Simulation summary

| formula | space group | case | functional | result | lab value |
|---|---|---|---|---|---|
| orthorhombic ZnHg₃CdS₅ | Imm2 | at 2 GPa | r²SCAN | volume 23.8 Å³ per atom | - |
| hexagonal AgY₃Mg₃Si₂ | P6̄2m | - | PBEsol | elastic constant C33 112.2 GPa; elastic constant C44 71.91 GPa; Poisson's ratio (Hill average) 0.220; longitudinal speed of sound in a polycrystal 5.721 km/s; transverse speed of sound in a polycrystal 3.429 km/s; elastic Debye temperature 407.6 K | - |
| monoclinic AlInB₂N₄ | Pm | -2.25% uniaxial strain along [001], other dimensions held | r²SCAN | energy relative to the unstrained cell 7.473 meV/atom; uniaxial stress, positive in tension -11.41 GPa | - |
| Zn | R-3m | - | PBEsol | volume 14.3 Å³ per atom | Zn (P63/mmc): volume 15.21 Å³/atom (diffraction) |